Calculated properties

Formula & Symmetry & Functional & F ion's valence in the Hubbard-I limit & Energy to bring an electron from the filled bands into the f shell, in the Hubbard-I limit [eV] \\
\hline
rhombohedral GdB3O6 & R3 & the Hubbard-I limit (on PBEsol, with multiplets scaled to measurement) & 3 & 7.4 \\
CsRbSmYS4 & Pmma & the Hubbard-I limit (on PBEsol, with multiplets scaled to measurement) & 3 & 2.7 \\
monoclinic Pr2ScGaO6 & P21/c & the Hubbard-I limit (on PBEsol, with multiplets scaled to measurement) & 3 & 5.5 \\